Simulation summary

- IrSiTe [Fdd2]: r²SCAN+rVV10 density ρ 9.99 g/cc, energy above the convex hull of competing phases 60 meV atom⁻¹, cohesive energy of the solid 5.46 eV atom⁻¹
- Zn2SiSe4 [I-42m]: HSE06 calculated smallest valence-to-conduction band separation at the same k-point 3.20 eV, density ρ 4.62 g/cc, energy above the convex hull of competing phases 22 meV atom⁻¹
- gallium aluminum oxide GaAlO3 [R-3]: HSE06 calculated smallest valence-to-conduction band separation at the same k-point 6.17 eV; vs experimental value: GaAlO3 (alloy, R-3c): band gap = 6.45 eV (film, XPS energy-loss onset)
- LiZnN [F-43m], (110) surface: RPBE adsorption energy of atomic oxygen at the GGA-RPBE level 1.29 eV, DFT-RPBE CO adsorption energy -1.60 eV, ΔE(*O) − ΔE(*CO) (GGA-RPBE) 2.90 eV
- Ta2Co2AlGe [P-4m2], (001) surface: r2SCAN γ_surf 2.32 J/m2
- Mg4As2Te [R-3m]: r2SCAN average volume per atom 27.3 Å³ per atom
- MgZn3O4 [Pmc21]: r²SCAN+rVV10 formation energy from the elements -1.98 eV atom⁻¹
- Ba4TiN4 [P-1]: r²SCANh calculated smallest valence-to-conduction band separation at the same k-point 1.96 eV, density ρ 5.69 g/cc
- ScMoAs22Te12Se24 [Pm]: r²SCAN+rVV10 B_0 27 GPa
- bismuth gallium sulfide BiGaS3 [Pm]: r²SCAN+rVV10 total magnetic moment per atom 0.00 μ_B/atom
- RbSc4Zr2B10O2 [P-6m2]: r2SCAN shear modulus 144 GPa, E 340 GPa
- Ni3Pt13Cu2 intermetallic [P-31m]: r2SCAN maximum atomic magnetic moment μ_max 1.14 μB, μ_0M 0.20 T, absolute value of the spin polarization at E_F 8 %, FM stabilisation energy against the most favourable competing order 16 meV per magnetic atom